First-principles data

According to LDA, intermetallic Rb₂Pt in Fm3̄m, cubic has a volume per atom of 36 Å3/atom.

According to r2SCAN, ε-Cu₃Sn in Pmmn, orthorhombic (biaxially strained by -0.8% in the (001) plane) has a lattice constant a of 4.246 Å, a lattice constant b of 5.433 Å, a lattice parameter c of 4.841 Å, a D_calc of 9.200 g/cm^3, a ⟨d_NN⟩ of 2.606 Å and a smallest first-neighbour distance of tin of 2.696 Å. Measurements on Cu3Sn (Pmmn) find a = 4.32, b = 5.49, c = 4.74 Å (diffraction, on the paper's own axes). Measurements on unstrained Cu3Sn (orthorhombic Cu3Ti type, Pmmn) find a density of 8.9 g/cm³.

At the r2SCAN+D3(BJ) level, BeTe in P-3m1 shows a min. optical phonon freq. at Γ (imag. as negative) of 44.28 cm^-1, a Tr(κ_L)/3 at 300 K of 21.08 W/m-K, a κ_L perpendicular to c at 300 K of 30.58 W/m-K and an average lattice thermal conductivity of the isotopically pure crystal at 300 K of 23.02 W/m-K.

At the OFR2 level, V2Al in I4/mmm shows a density of states within about 0.2 eV of the Fermi energy of 0.878 states/eV per atom and a Fermi velocity averaged over the Fermi surface of 2.848 10⁵ m/s.

According to r2SCAN+D3(BJ), AgNCO in Cmcm, orthorhombic (biaxially strained by +0.8% in the (010) plane) has a d_max from N to its first coordination shell of 1.230 Å.

According to PET-OMat-S (machine-learned potential), V₄CN in C2/m, monoclinic has a compression modulus of 225 GPa.

At the PBEsol level, intermetallic PtAg₂Cu₃ in P6̄m2, hexagonal shows an enthalpy of formation of 0.0 eV/atom.

At the MACE-MPA-0 (machine-learned potential) level, lead tin mercury sulfide (Pb₂Sn₂HgS₅) in Cm, monoclinic (biaxially strained by +1.5% in the (010) plane) shows a strain energy per atom of 2.620 meV per atom and an average in-plane normal stress (+ tensile, − compressive) of 1.026 GPa.

At the optB88-vdW level, In₂GeS in I4̄2d, tetragonal shows a min. optical phonon freq. at Γ (imag. as negative) of 41.30 cm^-1.

At the LDA level, HfTi₂S₅Se in P3m1, trigonal shows a computed energy band gap of 0.0 eV.

At the PBEsol+U level, lanthanum bismuth vanadium oxide (LaBiV₂O₈) in I4̄m2, tetragonal shows a volume per atom of 15 Å3/atom.

According to r2SCAN, barium bismuth oxyborate in C2/m, monoclinic (remark: doubtful) has a hole effective mass m_h* harmonically averaged over directions of 3.029 mₑ.

According to MACE-MPA-0 (machine-learned potential), KRbLaYTe₄ in P2/m, monoclinic has a volume per atom of 39 Å3/atom.

According to HSE06, SrGeTe2 in R-3m (on the lattice of CaGeTe2) has a computed energy band gap of 2.1 eV.

At the PET-OMat-S (machine-learned potential) level, Pd5Ge in C2/m shows an enthalpy of formation of -0.3 eV/atom.

According to SCAN, Au₂ZnSiSe₄ in I4̄, tetragonal (remark: doubtful: the gap is so narrow that the bands may be crossed or inverted) has a computed energy band gap of 0.1 eV.

According to r2SCAN, iron gallium germanide (FeGaGe) in F4̄3m, cubic has a density of states within about 0.2 eV of the Fermi energy of 0.843 states/eV per atom and a Fermi velocity averaged over the Fermi surface of 4.250 10⁵ m/s.

According to r2SCAN+D3(BJ), HfZr3Se6Te2 in P3m1 (-1.5% biaxial strain in the (0001) plane) has an ε_⊥ (normal to the (0001) plane) of 0.679 %.

At the HSE12s level, titanium tantalum germanide (TiTaGe) in I4/mmm, tetragonal shows a density of states within about 0.2 eV of the Fermi energy of 0.396 states/eV per atom.

At the vdW-DF2 level, delta-Al₃Ni₂ in P3̄m1, trigonal (+2.25% shear, axes [0001] and [112̄0]) shows a density of states within about 0.2 eV of the Fermi energy of 0.273 states/eV per atom, a strain energy per atom of 1.723 meV per atom and a shear stress σ_s of 1.678 GPa.

At the HISS level, manganese indium gallium carbide (Mn₆InGaC₂) in Fm3̄m, cubic (uniaxial strain ε = +1% along [001]) shows a volume per atom of 15 Å3/atom.

According to LDA, cadmium aluminum oxide (CdAl₄O₇) in C2/c, monoclinic has an enthalpy of formation of -3.0 eV/atom.

At the PBEsol level, rutile stannic oxide in P4₂/mnm, tetragonal (uniaxial strain ε = -2% along [001]) (remark: without LO-TO splitting) shows an ω_max(Γ) of 738 cm^-1. In the lab, unstrained SnO2 (rutile, P42/mnm) shows a highest zone-centre phonon of 779.5 cm⁻¹ (powder, 80 K, Raman spectroscopy).

At the PBEsol level, Cu3Au-type Ni₃In (uniaxial strain ε = +1% along [110]) shows a density of states within about 0.2 eV of the Fermi energy of 1.039 states/eV per atom, a Fermi velocity averaged over the Fermi surface of 2.296 10⁵ m/s, a spin polarization P close to the Fermi level of -46.45 %, a largest local magnetic moment (spin contribution) of 0.254 Bohr magnetons, a strain energy per atom of 0.764 meV per atom and a longitudinal stress in uniaxial tension (+) or compression (−) of 1.886 GPa.

At the PET-MAD-S 1.6 (machine-learned potential) level, intermetallic LaScGa₂ in P4/mmm, tetragonal shows an enthalpy of formation of -0.6 eV/atom.

At the HSE06 level, lead tin oxide (Pb₃SnO₆) in R3̄, rhombohedral shows a computed energy band gap of 1.7 eV.

According to r2SCAN, In₄P₃As in P3m1, trigonal has a volume per atom of 26 Å3/atom.

According to PBEsol, BaPd3Au2 in P6/mmm has a second-order elastic constant C33 of 227.7 GPa, a second-order elastic constant C44 of 50.47 GPa, an unscreened plasma energy averaged over polarisation directions of 3.799 eV, an in-plane Drude plasma frequency of 3.118 eV, a c-axis unscreened plasma energy of 4.885 eV and a ρ × λ (directional average) of 17.80 10⁻¹⁶ Ω m².

According to HSE06, Sc₄Zr₂Cr₂ON in I4/mmm, tetragonal has a computed energy band gap of 0.0 eV.

At the SevenNet-0 (machine-learned potential) level, SrHOCl in P6₃mc, hexagonal shows an enthalpy of formation of -2.2 eV/atom.

At the r2SCAN+D3(BJ)-ATM level, TiRhCu in C2/c (+1.5% biaxial strain in the (010) plane) shows a density of states within about 0.2 eV of the Fermi energy of 0.464 states/eV per atom, a strain energy per atom of 6.711 meV per atom and an average in-plane normal stress (+ tensile, − compressive) of 5.041 GPa.

According to PBEsol, cadmium zinc oxide (CdZn₄O₅) in I4̄m2, tetragonal has an enthalpy of formation of -1.4 eV/atom.